Formula, Symmetry, Theory, Theoretical Eg [eV], lab value
Ta-Pt compound Ta14Pt, P42/mnm, r²SCAN, 0.00, -
thorium oxyselenide, P4/nmm, HSE06, 1.61, "band gap 1.65 eV (single crystal, single-crystal optical absorption)"
Li3CuH4, Pmn21, HSE06, 3.25, -
NaLiTlCl3, P21/m, HSE06, 5.08, -
cesium nitrate, Pmmn, r²SCAN, 3.73, -
C11H16N2O2S, P-1, HSE06, 4.29, -
Mn-Pt-Al compound MnPt8Al2, C2/m, r²SCAN, 0.00, -
RhNa2H2F8, C2/m, HSE06, 2.49, -
barium lanthanum manganese selenide BaLaMn2Se5, P4/mmm, HSE06, 0.00, -
magnesium cadmium sulfide MgCdS2, P1, HSE06, 2.93, -
Rb3YTa2O8, P-3m1, HSE06, 5.89, -
Cd4GeSe6, Cc, HSE06, 1.66, "band gap 1.77 eV (single crystal, direct, photocurrent quantum yield spectra)"
lithium chromium osmium oxide Li2CrOsO6, P21/c, r²SCAN, 0.00, -
CaAu6Zn4, P-6m2, r²SCAN, 0.00, -
titanium copper gold nitride Ti4CuAuN2, P-6m2, r²SCAN, 0.00, -
CuC10N2H8Cl4, P-1, HSE06, 3.47, -
PdP4, C2/c, HSE06, 0.00, -
bismuth octaborate, P21, HSE06, 5.88, -
yttrium monotelluride, P4/nmm, r2SCAN+rVV10, 0.00, "YTe (Fm-3m): band gap 0 eV (a metal, no gap)"
C3H9Br2N, P21/c, HSE06, 5.72, -
SrCr2(SeO3)4, P2/m, HSE06, 4.70, -
indium aluminum arsenide InAl3As4, P-43m, GW (G0W0 from r2SCAN), 2.45, -
lanthanum copper selenide LaCu3Se3, R-3, r²SCAN, 1.31, -
K2TeS4, C2/m, r2SCAN+rVV10, 1.81, -